Calculated properties

When the (11-20) surface of RhAl3 [P63/mmc] (10.6 Å film) is calculated with r2SCAN, the γ<sub>surf</sub> is 1.3 J/m². When PdPtTe<sub>2</sub>Se<sub>2</sub> [Pc] is calculated with SevenNet-0 (machine-learned potential), the wavenumber of the lowest-lying optical phonon at the Brillouin zone centre (negative if imaginary) is 30.70 cm^-1. When Pb<sub>5</sub>STe<sub>4</sub> [C2/m] is calculated with PBEsol, the cell volume per atom is 32 Å^3/atom. When Ir<sub>4</sub>Fe<sub>5</sub>(100) [I4/mmm] (film thickness 7.8 Å) is calculated with PBEsol, the net magnetic moment μ is 1.3 Bohr magnetons per atom. When BeAs<sub>2</sub>(001) [P2<sub>1</sub>/c] (film thickness 11.0 Å) is calculated with HSE06, the average nearest-neighbour interatomic distance is 2.209 angstrom, the extent of the slab's atomic coordinates along the surface normal is 10.52 angstrom and the minimum nearest-neighbour distance is 2.145 angstrom. When Ga<sub>5</sub>In<sub>2</sub>P<sub>2</sub>As<sub>5</sub> [Imm2] is calculated with HSE06, the calculated maximum gap around the Fermi energy is 1.192 eV and the calculated highest occupied to lowest unoccupied eigenvalue gap is 1.192 eV. We ran r2SCAN+SOC on substitutional Pd on the Mo site in beta-molybdenum diboride (7.14% Pd-doped) and found that its D(E) averaged from about 0.4 eV below to about 0.4 eV above E<sub>F</sub> is 0.250 states/eV per atom. When substitutional Ag on the Ni site in Ni<sub>4</sub>Pt<sub>4</sub>Co [I4/mmm] (1 in every 12 substituted) is calculated with r2SCAN, the D(E) averaged from about 0.4 eV below to about 0.4 eV above E<sub>F</sub> is 0.961 states/eV per atom, the electron spin polarization in an energy window around E<sub>F</sub> is -58.22 %, the M<sub>tot</sub> per cell is 19.75 μB and the largest local spin magnetic moment μ<sub>spin</sub> is 2.162 μB. We ran r2SCAN+rVV10 on La2NiAl4Ge2 [I4/mmm] and found that its cell volume per atom is 20 Å^3/atom. When Au<sub>3</sub>TiMg<sub>2</sub> [P4/mmm] is calculated with r2SCAN, the cell volume per atom is 17 Å^3/atom. We ran rev-vdW-DF2 on 1T-titanium(IV) telluride [P-3m1] and found that its D(E) averaged from about 0.4 eV below to about 0.4 eV above E<sub>F</sub> is 0.539 states/eV per atom. We ran PBEsol on the (110) surface of InGaNAs [Pmc21] (16.4 Å film) and found that its ionisation energy is 5.1 eV. When the (100) surface of NpAsS [P4/nmm] (5.7 Å film) is calculated with PBEsol, the net magnetic moment μ is 1.1 Bohr magnetons per atom. When W substituting for Mo (site 1 of 2) in Ta4NbMo2C7 [Cm] (1 in 6) is calculated with PBEsol+DMFT, the largest lasting magnetic moment of any d shell in the paramagnetic regime is 0.140 μB and the highest instantaneous on-site magnetic moment of the d electrons is 1.736 μB. When substitutional Lu on the Ti site in SnTi<sub>3</sub> [Pm-3m] (1 in every 24 substituted) is calculated with PBEsol, the D(E) averaged from about 0.4 eV below to about 0.4 eV above E<sub>F</sub> is 1.427 states/eV per atom. We ran r2SCAN on Ir substituting for Rh in CaAgRhH6 [F-43m] (1 in 4) and found that its a is 7.026 angstrom, its average nearest-neighbor distance at the 6-coordinate dopant site is 1.665 angstrom and its volumetric strain based on volume per atom is 0.613 %. When ZrGeO<sub>4</sub> (zirconium orthogermanate) [I4<sub>1</sub>/amd] is calculated with MACE-MPA-0+D3(BJ) (machine-learned potential), the cell volume per atom is 12 Å^3/atom. As measured, ZrGeO4 (I41/a) has a volume of 10.41 Å³/atom (diffraction). When Sn substituting for Ge in Sr2Cu3Ga4Ge [P-4m2] (1 in 4) is calculated with HSE06, the substitution energy is 0.0 eV. We ran evGW0@r2SCAN on a neutral Ge self-interstitial in Ag<sub>2</sub>CaGeF<sub>8</sub> [Cmmm] (supercell of 24 atoms) and found that its calculated highest occupied to lowest unoccupied eigenvalue gap is 2.724 eV. When a sheet of PdSeS [P3m1] (2 layers) is calculated with rev-vdW-DF2, the D(E) averaged from about 0.2 eV below to about 0.2 eV above E<sub>F</sub> is 0.383 states/eV per atom. When the (001) surface of Ca8PN4 [F-43m] (5.2 Å film) is calculated with optPBE-vdW, the D(E) averaged from about 0.2 eV below to about 0.2 eV above E<sub>F</sub> is 0.221 states/eV per atom. When substitutional Ge on the Sn site in SnLa<sub>4</sub>Sb<sub>2</sub> [I-42d] (1 in every 4 substituted) is calculated with PBEsol, the D(E) averaged from about 0.4 eV below to about 0.4 eV above E<sub>F</sub> is 0.851 states/eV per atom. We ran r2SCAN+D4 on P substituting for O (site 4 of 4) in K6CuSi2O8 [P-1] (1 in 16) (remark: doubtful) and found that its calculated maximum gap around the Fermi energy is 1.076 eV. We ran HSE06 on a (010) film of HfCo6Zn5 (about 12 Å thick ({110} on the underlying cubic axes), with In for the outermost Zn) (remark: doubtful) and found that its work function φ is 4.3 eV.